Computed values

naphthalene (C₁₀H₈) by r²SCAN+D3(BJ) -> volume 9.2 Å³/atom [measured: volume = 9.50 Å³/atom (80 K, diffraction)]
AlGeMn (Pmmn), up-down-up-down spin configuration by DFT (LDA) (remark: doubtful) -> volume 14.1 Å³/atom [measured: AlGeMn (P4/nmm): volume = 15.15 Å³/atom (diffraction)]
Al₂AsGa₃P₄ (R3m) by DFT-PBEsol -> volume 20.7 Å³/atom
B₄NiPd₇ (Cm), under uniaxial strain of -2.4% in the [001] direction by DFT-r2SCAN -> volume 12.3 Å³/atom
BaIrO₆Rh (P3̄1m) by DFT-r2SCAN -> volume 15.0 Å³/atom
CoIrNbRu (F4̄3m) by DFT-r2SCAN -> volume 14.5 Å³/atom
ZnInGaSe3Te (P1), P1 order with 67% unlike pairs by DFT-PBEsol -> volume 26.8 Å³/atom
C₁₆H₁₁IO (P1) by rVV10 -> volume 10.8 Å³/atom
ZrHf3N4 (Cmmm) by DFT-PBEsol -> volume 11.4 Å³/atom
I₆In₂RbY (R3) by SevenNet-l3i5 (machine-learned potential) (remark: doubtful: it relaxed to a cell whose proportions differ from the given one's by over 8%) -> volume 55.5 Å³/atom
GaBN2 (P-4m2) by DFT-r2SCAN -> volume 8.4 Å³/atom
rock-salt CdTe, biaxially strained by -1.5% in the (110) plane by MS-B86bl -> volume 27.6 Å³/atom [measured: unstrained CdTe (F-43m): volume = 34.01 Å³/atom (diffraction)]
Co₃FeMnNi₂Pd (P1̄) by DFT-r2SCAN -> volume 11.9 Å³/atom
BaSb₂Zn (P4/nmm), biaxially strained by +1.6% in the (001) plane by rev-vdW-DF2 -> volume 31.5 Å³/atom
GeSiTi (Amm2), biaxially strained by -1.5% in the (010) plane by DFT-HSE06 -> volume 14.6 Å³/atom
In3GaS4 (Cm), -2% biaxial strain in the (100) plane by PET-OMat-S+D3(BJ) (machine-learned potential) -> volume 24.4 Å³/atom
HgLi₂Se₄Si (I4̄2m) by DFT-HSE06 -> volume 24.0 Å³/atom
HfSSe (P6₃mc) by rev-vdW-DF2 -> volume 23.7 Å³/atom
Al₄Co₂Pt (R3̄m), ordering with R3̄m symmetry, 50% of pairs unlike by DFT-PBEsol -> volume 13.6 Å³/atom
Al₂CaP₂ (R3̄m) by DFT-PBEsol -> volume 21.0 Å³/atom
Ag₃NiRh₂ (C2/m) by DFT-HSE06 -> volume 15.4 Å³/atom
Co₂TiZr (P4₂/mmc) by DFT-PBEsol -> volume 14.0 Å³/atom
Ti5TaFe6 (Immm) by SevenNet-l3i5 (machine-learned potential) -> volume 13.1 Å³/atom
Ga₂GeN (P6₃/mmc), at 3 GPa by DFT-r2SCAN -> volume 13.5 Å³/atom
Ge₅Si₅Sn₄ (R3m) by DFT-r2SCAN -> volume 25.1 Å³/atom
GeO₈Zr₃ (P4̄m2) by DFT-PBEsol -> volume 10.9 Å³/atom [measured: GeO8Zr3 (I-42m): volume = 10.91 Å³/atom (diffraction)]
TaGa2O4 (Imma) by CHGNet 0.3.0 (machine-learned potential) (remark: doubtful: it relaxed to a cell whose proportions differ from the given one's by over 8%) -> volume 16.3 Å³/atom
2H-NbTe₂ (P6₃/mmc) by DFT (LDA) -> volume 25.2 Å³/atom [measured: NbTe2 (C2/m): volume = 26.20 Å³/atom (diffraction)]
BaCa₂Cu₂Ga₂ (R3̄m) by MACE-MPA-0 (machine-learned potential) (remark: doubtful: it relaxed to a cell whose proportions differ from the given one's by over 8%) -> volume 26.2 Å³/atom
Ag4SiCS6 (Pm) by DFT-PBEsol -> volume 19.6 Å³/atom
Cd₄SSeTe₂ (Aem2) by DFT-PBEsol -> volume 30.1 Å³/atom
Ba₂ILiO₆ (Fm3̄m) by DFT-HSE06 -> volume 13.7 Å³/atom